{"formula": "NiCuTe2", "case": "(10-10) thin film, roughly 7 Å in thickness, outermost Te sites occupied by S", "xc": "DFT (PBEsol)", "N(E) within ~0.2 eV of EF [states/eV per atom]": 0.745}
{"formula": "AuSn", "case": "(10-10) film, about 12 Å thick, with Ag for the outermost Sn", "xc": "DFT (PBE)", "average distance from each atom to its closest neighbor [Å]": 2.802, "thickness excluding van der Waals radii [Å]": 9.026, "dNN between a substituted site and the rest of the film [Å]": 2.755}
{"formula": "zinc-blende GaP", "sg": "F-43m", "xc": "DFT (PBEsol)", "a-axis length [Å]": 5.437, "crystal density [g/cc]": 4.161, "average distance from each atom to its closest neighbor [Å]": 2.354, "average distance between P and its 4 nearest neighbours [Å]": 2.354, "experimental value": "a = 5.45 Å (zincblende, table headed low temperature), density = 4.13 g/cm³ (theoretical density)"}
{"formula": "ThSb2", "case": "(100) thin film, roughly 9 Å in thickness, outermost Sb sites occupied by Bi", "xc": "DFT (PBEsol)", "average distance from each atom to its closest neighbor [Å]": 3.104, "thickness excluding van der Waals radii [Å]": 7.944, "dNN between a substituted site and the rest of the film [Å]": 3.133}
{"formula": "ordered W0.5Mo0.5Se2", "sg": "Pmma", "case": "freestanding sheet, number of layers: 1", "xc": "PBE+D3(BJ)", "electron affinity χ [eV]": 3.66}
{"formula": "B20 NiSi", "sg": "P213", "case": "Al(Ni), 12.5% Al-doped", "xc": "DFT (r2SCAN)", "N(E) within ~0.4 eV of EF [states/eV per atom]": 0.400}
{"formula": "ScHoSb2", "sg": "R-3m", "xc": "DFT (PBEsol)", "a-axis length [Å]": 4.221, "c [Å]": 20.66, "crystal density [g/cc]": 7.087, "average distance from each atom to its closest neighbor [Å]": 2.955, "minimum distance between any two atoms [Å]": 2.925}
{"formula": "VMoN2", "sg": "P63/mmc", "case": "(10-10) surface, 9.7 Å film", "xc": "DFT-LDA", "work function φ [eV]": 5.12}
{"formula": "SiO2", "sg": "Ima2", "xc": "HSE06@PBE", "calculated width of the largest electronic gap close to EF [eV]": 7.444, "calculated occupied-unoccupied gap [eV]": 7.444, "experimental value": "SiO2 (phase not stated): band gap = 8.95 eV"}
{"formula": "In2Ag9Au", "sg": "P4/mmm", "case": "neutral V(Ag) (site 1 of 4), cell size N_atoms = 24", "xc": "revPBE+D3(BJ)", "N(E) within ~0.4 eV of EF [states/eV per atom]": 0.291}
{"formula": "Ge5Sn", "sg": "P2/m", "case": "neutral V(Ge) (site 1 of 5), in the germanium-rich limit, using a cell of 24 atoms", "xc": "DFT (PBEsol)", "E_f [eV]": 1.79}
{"formula": "SnCdCu2O4(010)", "sg": "C2/m", "case": "6.5 Å thick film", "xc": "MACE-MPA-0 (machine-learned potential)", "surface energy per unit area [J/m2]": 0.69}
{"formula": "SnSiO4", "sg": "C2221", "case": "(110) surface, 5.1 Å film", "xc": "RPBE", "remark": "doubtful: it includes the strain energy of another functional's geometry", "surface energy per unit area [J/m2]": 0.34}
{"formula": "BiSb3Te6", "case": "neutral Te vacancy (site 6 of 6) in a sheet, 20-atom cell", "xc": "PBE+D3", "E_vac − E_VBM [eV]": 4.52}
{"formula": "Mg6P3Br2Cl", "sg": "R32", "xc": "DFT (PBEsol)", "remark": "doubtful", "mean clamped-ion dielectric constant": 5.819, "long-wavelength index of refraction (isotropic average)": 2.412}
{"formula": "SnAlZr6", "sg": "Pm-3", "case": "neutral V(Zr), pure-element reservoirs, 32-atom supercell", "xc": "PET-MAD-S 1.6 (machine-learned potential)", "E_f [eV]": 2.15}
{"formula": "monoclinic GaInO3(001)", "sg": "C2/m", "case": "11.9 Å thick film", "xc": "DFT (PBE)", "electron affinity χ [eV]": 5.97}
{"formula": "ordered Ge0.5Si0.5O2(100)", "sg": "Cmmm", "case": "6.1 Å thick film", "xc": "WC", "remark": "doubtful: it includes the strain energy of another functional's geometry", "surface energy per unit area [J/m2]": 1.16}
{"formula": "ordered Mg0.5Zn0.5", "case": "(100) thin film, t_film ≈ 8 Å, surface ∥ parent {11-20}_hex, In replacing the outermost Mg", "xc": "WC", "N(E) within ~0.2 eV of EF [states/eV per atom]": 0.342}
{"formula": "SnHfSr2O6", "sg": "I4/m", "xc": "DFT (PBE)", "E_f [eV per atom]": -2.77}
{"formula": "Ge5Si2C(11-20)", "sg": "P3m1", "case": "3.8 Å thick film", "xc": "DFT-LDA", "surface energy per unit area [J/m2]": 0.80}
{"formula": "Mo2Nb(10-10)", "sg": "P-3m1", "case": "7.9 Å thick film", "xc": "DFT (PBE)", "remark": "doubtful: it includes the strain energy of another functional's geometry", "surface energy per unit area [J/m2]": 2.51}
{"formula": "TiHf7C5", "sg": "Cm", "xc": "WC", "N(E) within ~0.4 eV of EF [states/eV per atom]": 0.430}
{"formula": "AlNiRuTa", "sg": "P4mm", "xc": "WC", "remark": "doubtful: it includes the strain energy of another functional's geometry", "E_f [eV per atom]": -0.44}
{"formula": "Fe3Y", "sg": "R-3m", "xc": "DFT (PBEsol)", "N(E) within ~0.4 eV of EF [states/eV per atom]": 1.038, "spin polarization near EF [%]": -11.29, "maximum local spin moment [μ_B]": 1.951, "experimental value": "ordered moment = 1.77 μB (polycrystal, for Fe, 2 K, mean over Fe sites)"}
{"formula": "ZnBeO2(110)", "sg": "I-42d", "case": "9.1 Å thick film", "xc": "DFT (PBEsol)", "electron affinity χ [eV]": 3.77}
{"formula": "ordered InTe0.5Se0.25S0.25", "sg": "Pm", "case": "freestanding sheet, 2L", "xc": "PBE+D3(BJ)", "E_vac − E_VBM [eV]": 5.33}
{"formula": "Au5Sn", "sg": "R32", "case": "Cu substituting for Au (next to 9 Au and 3 Sn), 20% Cu", "xc": "WC", "N(E) within ~0.4 eV of EF [states/eV per atom]": 0.273}
{"formula": "WSe2", "case": "Br(Se) in a sheet, 1 in every 24 substituted", "xc": "DFT (PBEsol)", "a-axis length [Å]": 3.267, "thickness excluding van der Waals radii [Å]": 3.455, "⟨d⟩ from the doped site to its 3 NNs [Å]": 2.615, "per-atom area change ΔA/A0 [%]": -0.341}
{"formula": "Bi3Sb3Se4Te5", "sg": "P1", "case": "I substituting for Se (site 3 of 4), 1 in 8", "xc": "optB88-vdW", "calculated occupied-unoccupied gap [eV]": 0.000}
{"formula": "o-HfO2", "sg": "Pca21", "case": "neutral V(Hf), cell size N_atoms = 24", "xc": "AM05", "remark": "doubtful", "total spin magnetic moment of the cell [μ_B]": 4}
{"formula": "Ag5Na3Se4", "sg": "P-43m", "xc": "DFT (PBEsol)", "volume per atom [Å³ per atom]": 21.8}